hybrid DFT (HSE06) run on PbTiSe3 in P-1 (remark: doubtful) finished: calculated E_gap = 0.3 eV
hybrid DFT (HSE06) run on Rb2Cu2HfS4 in C222, +1.5% uniaxial strain along [001] (remark: doubtful: the k-points may have missed a band edge, or a crossing of bands) finished: calculated E_gap = 3.3 eV
rSCAN run on In3BN4 in P-43m (remark: doubtful: the gap is so narrow that the bands may be crossed or inverted) finished: calculated E_gap = 0.0 eV
DFT (r2SCAN) run on chalcopyrite CuBS2 finished: calculated E_gap = 2.0 eV [measured: optical gap 3.61 eV (at an unstated temperature, by diffuse reflectance, on a powder)]
DFT (PBEsol) run on CdInPSe in R3m, ε_[0001] = -3%, uniaxial finished: calculated E_gap = 0.4 eV
DFT (PBEsol) run on Li2MgBr4 in Cmmm, under +0.75% shear between [100] and [001] finished: calculated E_gap = 4.5 eV
DFT (LDA) run on cadmium diarsenide in I4122 finished: calculated E_gap = 0.2 eV [measured: band gap 1.0 eV (tetragonal)]
vdW-DF3-opt1 run on B1 cadmium selenide, under 2 GPa pressure finished: calculated E_gap = 0.0 eV [measured: CdSe (phase not stated) at ambient pressure: band gap 1.74 eV (bulk, direct)]
LAK run on Ca4P2O in I4/mmm finished: calculated E_gap = 1.9 eV
hybrid DFT (HSE06) run on HgPb2I4 in C2/m finished: calculated E_gap = 2.6 eV
OFR2 run on InGaAl2Sb4 in P-42m finished: calculated E_gap = 0.5 eV
r2SCAN+SOC run on PtNiSi in P3m1, ε_[1-100] = +3.6%, uniaxial finished: calculated E_gap = 0.0 eV [measured: unstrained PtNiSi (P-62m): band gap 0 eV (metallic, no gap)]
hybrid DFT (HSE06) run on ZrCu2Ga2 in I4/mmm finished: calculated E_gap = 0.0 eV
HISS+SOC run on Zr2P2O in C2/m, -1% biaxial strain parallel to (100) finished: calculated E_gap = 0.0 eV
HSE12s run on tritin tetroxide in P21/c, ε_[001] = +2%, uniaxial finished: calculated E_gap = 2.4 eV [measured: Sn3O4 (P21/c): band gap 2.61 eV (nanostructure, diffuse reflectance)]
HSE06+D3(BJ) run on ZrSnSe4 in P-1 finished: calculated E_gap = 0.0 eV
DFT (r2SCAN) run on Nb5VMo2 in C2, -4.5% [100] uniaxial strain, lateral dimensions fixed finished: calculated E_gap = 0.0 eV
GW (G0W0@r2SCAN) run on BaSiN2 in I-42d, +2.4% biaxial strain parallel to (110) finished: calculated E_gap = 3.2 eV [measured: unstrained BaSiN2 (Cmce): optical gap 4.1 eV (roughly, at an unstated temperature)]
DFT (r2SCAN) run on CoCu5 in P4/mmm, +0.75% uniaxial strain along [001] finished: calculated E_gap = 0.0 eV
HSE12 run on Na2PbCdCl6 in R3 finished: calculated E_gap = 4.9 eV
hybrid DFT (HSE06) run on Ga3AlN2P2 in Cm, +1.5% [010] uniaxial strain, lateral dimensions fixed finished: calculated E_gap = 0.9 eV
rMS-RPBEl run on PdAuNiSn2 in P3m1 finished: calculated E_gap = 0.0 eV
DFT (PBEsol) run on Si in C2/m, at 2 GPa (remark: doubtful: the gap is so narrow that the bands may be crossed or inverted) finished: calculated E_gap = 0.1 eV [measured: Si (crystalline, Fd-3m) at ambient pressure: band gap 1.1 eV]
hybrid DFT (HSE06) run on Ta4Mo in R-3m, ε_[11-20] = +1.5%, uniaxial finished: calculated E_gap = 0.0 eV
PBEsol+DMFT run on NiAuSn in I4/mmm finished: calculated E_gap = 0.0 eV
mBJ run on Al3B2As5 in Imm2 finished: calculated E_gap = 1.3 eV
DFT (LDA) run on MgCdZn2S4 in R3m, ε_[11-20] = -1.2%, uniaxial finished: calculated E_gap = 1.7 eV
mBJ run on SrHgSi in P63/mmc, ε_[0001] = +1.6%, uniaxial finished: calculated E_gap = 0.0 eV
r2SCANh run on K2MgCdAs2 in P-4m2 finished: calculated E_gap = 1.5 eV
hybrid DFT (HSE06) run on Ga5P2As3 in I-4m2 finished: calculated E_gap = 1.8 eV [measured: GaAs0.6P0.4 (alloy, F-43m): band gap 1.91 eV (300 K)]
MN15-L run on strontium disulfide in I4/mcm finished: calculated E_gap = 2.0 eV [measured: SrS2 (C2/c): band gap 2.47 eV (nanostructure, diffuse reflectance)]
PBEsol+SOC run on NiCo2Cd3 in P4/mmm, with the lattice vectors of NiCo2Al3 finished: calculated E_gap = 0.0 eV